{"compound": "Hf3SnO8", "space_group": "#1", "method": "r2SCAN, of the electrons alone, at long wavelengths", "birefringence": 0.083, "refr. index": 2.112}
{"compound": "scheelite GdTaO4", "method": "HSE06, on the structure from r2SCAN, of the electrons alone, at long wavelengths", "birefringence": 0.042, "refr. index": 2.020}
{"compound": "clinopyroxene MgGeO3", "space_group": "#15", "method": "r2SCAN, of the electrons alone, at long wavelengths", "birefringence": 0.034, "refr. index": 1.780, "experiment": "MgGeO3 (phase not stated): refractive index 1.741 (at 589 nm, least principal value)"}
{"compound": "monoclinic HfO2", "method": "r2SCAN, of the electrons alone, at long wavelengths", "birefringence": 0.083, "refr. index": 2.131, "experiment": "HfO2 (monoclinic, P21/c): refractive index 2.01 (film, at 550 nm, spectroscopic ellipsometry)"}
{"compound": "CaAl2O4", "space_group": "#4", "method": "r2SCAN, of the electrons alone, at long wavelengths", "birefringence": 0.014, "refr. index": 1.665, "experiment": "CaAl2O4 (P21/c): size of the birefringence 0.02 (single crystal, at 589 nm), refractive index 1.643 (at 589 nm, single value)"}
{"compound": "alpha-Gd2Mo3O12", "method": "HSE06, on the structure from r2SCAN, of the electrons alone, at long wavelengths", "birefringence": 0.049, "refr. index": 1.970, "experiment": "Gd2Mo3O12 (phase not stated): refractive index 1.8915 (at 632.8 nm, greatest principal value)"}
{"compound": "La4B6O15", "space_group": "#15", "method": "r2SCAN, of the electrons alone, at long wavelengths", "birefringence": 0.034, "refr. index": 1.902}